Computed values

We ran r2SCAN+U on monoclinic SrCoO₂F (P2₁/m, #11) and found that its largest site-resolved magnetic moment is 2.69 μB and its μ0M is 0.00 T.
When tetragonal Cu₃NiO₄ (P4/mmm, #123) is calculated with r2SCAN+U, the largest site-resolved magnetic moment is 1.64 μB, the μ0M is 0.00 T and the abs(P(EF)) is 0.00 %.
When Ti2Ni3Si (P63/mmc) is calculated with r2SCAN meta-GGA, the largest site-resolved magnetic moment is 0.57 μB, the μ0M is 0.26 T, the abs(P(EF)) is 42 % and the energy advantage of parallel spin alignment over the best alternative arrangement is 5 meV per magnetic atom.
When orthorhombic NbFeNiAs (Cmcm, #63) is calculated with r2SCAN+rVV10, the largest site-resolved magnetic moment is 2.94 μB and the abs(P(EF)) is 42 %.
When tetragonal TiTa₂Fe₂GeC₃ (P4/mmm, #123) is calculated with r2SCAN meta-GGA, the largest site-resolved magnetic moment is 2.04 μB, the μ0M is 0.00 T, the abs(P(EF)) is 0.00 % and the energy advantage of parallel spin alignment over the best alternative arrangement is -30.4 meV per magnetic atom.
We ran r2SCAN+rVV10 on triclinic Cu₂VS₂ (P1, #1) and found that its largest site-resolved magnetic moment is 1.92 μB, its μ0M is 0.00 T and its abs(P(EF)) is 0.00 %.
When zircon-type YCrO₄ is calculated with r2SCAN meta-GGA, the largest site-resolved magnetic moment is 0.80 μB, the μ0M is 0.15 T and the energy advantage of parallel spin alignment over the best alternative arrangement is 16 meV per magnetic atom.
When triclinic TaVSbTe₆ (P1, #1) is calculated with r2SCAN+rVV10 (remark: the magnetic order is undecided), the largest site-resolved magnetic moment is 1.86 μB, the μ0M is 0.04 T, the abs(P(EF)) is 3 % and the energy advantage of parallel spin alignment over the best alternative arrangement is -1 meV per magnetic atom.
When tetragonal KMnSb (P4/nmm, #129) is calculated with r2SCAN+rVV10, the largest site-resolved magnetic moment is 4.25 μB, the μ0M is 0.00 T and the energy advantage of parallel spin alignment over the best alternative arrangement is -285 meV per magnetic atom. As measured, KMnSb (P4/nmm) has an ordered moment of 4 μB (for Mn, 11 K, neutron powder diffraction).
When CaFeIn (P2/m) is calculated with r2SCAN meta-GGA (remark: the magnetic order is undecided), the largest site-resolved magnetic moment is 2.92 μB, the μ0M is 0.45 T, the abs(P(EF)) is 26 % and the energy advantage of parallel spin alignment over the best alternative arrangement is 0.0 meV per magnetic atom.
When orthorhombic Cr₂Si (Pnma, #62) is calculated with r2SCAN meta-GGA, the largest site-resolved magnetic moment is 2.78 μB, the μ0M is 0.01 T and the abs(P(EF)) is 60 %.
When ScBrCl (P63mc) is calculated with r2SCAN+rVV10 (remark: the magnetic order is undecided), the largest site-resolved magnetic moment is 0.51 μB, the μ0M is 0.00 T and the energy advantage of parallel spin alignment over the best alternative arrangement is -1 meV per magnetic atom.
We ran r2SCAN meta-GGA on Mn2Fe5GaN8 (Cmm2) and found that its largest site-resolved magnetic moment is 3.27 μB, its μ0M is 0.20 T and its abs(P(EF)) is 96 %.
When fingerite (Cu₁₁V₆O₂₆) is calculated with r2SCAN+U, the largest site-resolved magnetic moment is 0.71 μB, the μ0M is 0.00 T and the energy advantage of parallel spin alignment over the best alternative arrangement is -9 meV per magnetic atom.
When rhombohedral Ti₂FeRh₂Sn₂ (R3m, #160) is calculated with r2SCAN meta-GGA, the largest site-resolved magnetic moment is 2.15 μB, the μ0M is 0.00 T, the abs(P(EF)) is 0.00 % and the energy advantage of parallel spin alignment over the best alternative arrangement is -60 meV per magnetic atom.
We ran r2SCAN meta-GGA on orthorhombic YZrIrO₆ (Pca2₁, #29) and found that its largest site-resolved magnetic moment is 0.57 μB, its μ0M is 0.00 T and its energy advantage of parallel spin alignment over the best alternative arrangement is -75 meV per magnetic atom.